| crystal | space group | system | functional | result | observed |
|---|---|---|---|---|---|
| ordered InP₀.₂₅As₀.₇₅ | Amm2 | - | DFT-LDA | volume per atom 26.9 Å³/atom | - |
| ZnV₂O₆ (zinc metavanadate) | C2/m | +2.4% (100) biaxial strain | SevenNet-0 (machine-learned potential) | E(ε) − E(0) 8.589 meV per atom; half-trace of the in-plane stress tensor (compression negative) 4.194 GPa | - |
| TiMo3N4 | P2/m | +0.8% biaxial strain in the (001) plane | optB88-vdW | theoretical bandgap 0.00 eV | - |
| Mg14AlGa | P-6m2 | - | PET-MAD-S 1.6 (machine-learned potential) | E_f 0.00 eV/atom | - |
| Cd3Zn3STe5 | Cm | -0.5% biaxial strain in the (001) plane | GGA-PBEsol | electron band mass 0.08 m_e | - |
| CoRu | C2/m | uniaxial strain ∥ [010]: +0.75% | GGA-PBE | unit-cell edge length a 9.363 Å; cell parameter along the b axis 2.667 Å; c lattice constant 4.460 Å; calculated density 10.79 g/cm^3; average nearest-neighbor distance ⟨dNN⟩ 2.538 Å; minimum distance from Co to its nearest neighbors 2.519 Å | - |
| Nb2NAsO | P2/m | at 2 GPa | WC | electronic density of states near the Fermi level (within about 0.2 eV) 0.528 states/eV per atom | - |
| AlBP₂ | C2/m | uniaxial strain ∥ [010]: +1% | rev-vdW-DF2 | longest B–neighbour distance in the first coordination sphere 2.129 Å; mean transverse normal strain -0.151 % | - |
| Cu₂CsBr₃ | Cmcm | - | LAK | theoretical direct band gap 2.396 eV | optical gap 3.89 eV (powder, photoluminescence excitation peak at room temperature) |
| Ge₂As₂STe₄ | R3m | - | vdW-DF-C09 | theoretical bandgap 0.31 eV | - |
| NiAs-type CrTe | P63/mmc | +1.8% shear strain between [1-100] and [0001] | LDA (VWN) | net spin moment 1.86 μB per atom | unstrained CrTe (P63/mmc): saturation moment per atom 1.25 μB |
| Bi₂Pb₂Se₅ | P3̄m1 | -2% (0001) biaxial strain | GFN1-xTB (tight binding) | E(ε) − E(0) 5.443 meV per atom; half-trace of the in-plane stress tensor (compression negative) -1.681 GPa | - |
| ordered SnS₁.₅Se₀.₅ | P3m1 | - | PBEsol+D3(BJ) | electron band mass 0.32 m_e | - |
| ordered Cd₀.₅Zn₀.₅S | P3m1 | uniaxial ε_[11̄00] = -3.6%, ε⊥ = 0 | PBEsol+U | theoretical direct band gap 1.466 eV | - |
| ordered PdGe₀.₅Si₀.₅ | P2₁ | - | DFT-LDA | E_f -0.43 eV/atom | - |
| Ti₄CN₃ | C2/m | uniaxial ε_[100] = +1.6%, ε⊥ = 0 | DFT-LDA | theoretical bandgap 0.00 eV | - |
| VCrS₄ | P2/m | +2% biaxial (001) strain at constant perpendicular cell length | PBE+D3(BJ) | average nearest-neighbor distance ⟨dNN⟩ 2.335 Å; minimum distance from V to its nearest neighbors 2.334 Å; longest V–neighbour distance in the first coordination sphere 2.355 Å | - |
| Pt₆Ge₂Si | P6̄2m | uniaxial strain ∥ [11̄00]: -1% | SevenNet-0 (machine-learned potential) | volume per atom 15.9 Å³/atom | - |
| BiGa2N3 | P3m1 | - | HSE03 | theoretical direct band gap 0.316 eV | - |
| In4Se3 | Pnnm | - | GGA-PBEsol | longest Se–neighbour distance in the first coordination sphere 3.116 Å | - |
| ThO2 | Fm-3m | - | PET-MAD-S 1.6+D3(BJ) (machine-learned potential) | volume per atom 14.5 Å³/atom | volume 14.63 Å³/atom (diffraction) |
| Zn₇Mo | Fm3̄m | - | PET-OMat-S (machine-learned potential) | E_f -0.01 eV/atom | - |
| NiCoSi₂ | P2₁ | uniaxial strain ∥ [100]: -2% | GGA-PBEsol | unit-cell edge length a 4.325 Å; cell parameter along the b axis 4.448 Å; c lattice constant 4.454 Å; calculated density 6.736 g/cm^3; average nearest-neighbor distance ⟨dNN⟩ 2.307 Å; minimum distance from Ni to its nearest neighbors 2.313 Å | - |
| PdCo₂ | Immm | +1.5% (001) biaxial strain | GGA-PBE | net spin moment 1.28 μB per atom | - |